First-principles data

tetragonal Sc₂AgAsSe₂ [I-4m2] by HSE06 hybrid DFT => mean atomic volume 28.0 Å3/atom
TiZrSi2 [C2/m] by MS-B86bl => mean atomic volume 16.5 Å3/atom
monoclinic AlGaZnS₂O₂ [C2], -2% (001) biaxial strain by r2SCAN meta-GGA => mean atomic volume 16.0 Å3/atom
LiAlSi2O6 [C222] by MACE-MPA-0+D3(BJ) (machine-learned potential) => mean atomic volume 13.2 Å3/atom; vs lab value: LiAlSi2O6 (C2/c): volume 9.74 Å³/atom (diffraction)
triclinic GaCl₂I [P-1], external pressure of 2 GPa by DFT-LDA => mean atomic volume 26.2 Å3/atom
tetragonal GaPt₂Sc [I4/mmm] by PET-MAD-S 1.6 (machine-learned potential) => mean atomic volume 15.9 Å3/atom
cubic NiRhSrBaO₆ [F-43m] by GGA-PBEsol (remark: doubtful) => mean atomic volume 12.0 Å3/atom
orthorhombic GeB [Iba2] by r2SCAN meta-GGA => mean atomic volume 13.3 Å3/atom
monoclinic Au₂Ba₄AsP [P2/m] by r2SCAN meta-GGA => mean atomic volume 37.4 Å3/atom
BaZn2Si [R-3m] by GGA-PBEsol => mean atomic volume 22.7 Å3/atom
Nb3Rh2Pt [P4/mmm] by r2SCAN meta-GGA => mean atomic volume 15.8 Å3/atom
cubic W₂TiTa [Fm-3m] by r2SCAN meta-GGA => mean atomic volume 16.4 Å3/atom
Au2B [P63/mmc] by AM05 => mean atomic volume 14.0 Å3/atom
orthorhombic In₂Ga₂BN₅ [Imm2] by r2SCAN meta-GGA => mean atomic volume 11.6 Å3/atom
CuAl2-type NiTa₂, +3% (001) biaxial strain by AM05 => mean atomic volume 15.7 Å3/atom; vs lab value: unstrained NiTa2 (I4/mcm): volume 15.69 Å³/atom (diffraction)
tetragonal BiCdCa [I4/mmm] by r2SCAN meta-GGA => mean atomic volume 28.4 Å3/atom
AlBN2 [P-4m2], +1.5% biaxial strain in the (110) plane by GGA-PBEsol => mean atomic volume 8.2 Å3/atom
orthorhombic PtRuO₄ [Cmmm], external pressure of 2 GPa by WC => mean atomic volume 10.5 Å3/atom
eta-Sn₄Au [Ccce], +0.8% (010) biaxial strain by GGA-PBEsol => mean atomic volume 25.0 Å3/atom; vs lab value: unstrained Sn4Au (Aea2): volume 24.84 Å³/atom (diffraction)
ZrPbO4 [I-4m2] by PET-OMat-S+D3(BJ) (machine-learned potential) => mean atomic volume 15.5 Å3/atom
hexagonal aluminum oxide [P6₃/mmc] by r²SCAN+SOC => mean atomic volume 9.0 Å3/atom; vs lab value: Al2O3 (R-3c): volume 8.48 Å³/atom (diffraction)
CrB-type YCo [Cmcm] by r2SCAN meta-GGA => mean atomic volume 20.1 Å3/atom
perovskite KTO, input structure in space group P4mm by r2SCAN meta-GGA => mean atomic volume 12.8 Å3/atom; vs lab value: volume 12.69 Å³/atom (298 K, diffraction)
rhombohedral Cu₄RbP₃ [R-3m] by HSE03 => mean atomic volume 18.2 Å3/atom